Calculated properties

When WS3 (P4/ncc) (at 6 GPa) is calculated with PBEsol, the volumetric change is -17.05 %.

When enargite-type Cu<sub>3</sub>PS<sub>4</sub> is calculated with r2SCAN, the E<sub>form</sub> is -0.4 eV per atom.

We ran PBE on MgHfTa2O8 (C2) (-0.5% uniaxial strain along [001]) and found that its distance from Mg to its farthest first-shell neighbor is 2.261 Å and its mean ε<sub>trans</sub> is 0.172 %.

In the lab, Cu2FeSnS4 (I-42m) shows a volume of 19.91 Å³/atom (diffraction). When stannite Cu<sub>2</sub>FeSnS<sub>4</sub> is calculated with SevenNet-0 (machine-learned potential), the volume per atom is 20 Å³ per atom.

When Pb2Si3C5 (P3m1) is calculated with PBE, the E<sub>form</sub> is 0.7 eV per atom.

We ran PBE on Pd2In3 (P-3m1) (on the lattice of Ni2In3) and found that its ρλ product along [001] is 18.00 10⁻¹⁶ Ω m².

We ran PBE on ordered In<sub>0.5</sub>Al<sub>1.5</sub>O<sub>3</sub> (R3) and found that its theoretical band gap is 3.5 eV.

We ran vdW-DF2 on Si2GeO6 (C2) (-3% biaxial strain in the (001) plane, other dimensions held) and found that its electron effective mass m* is 0.56 mₑ.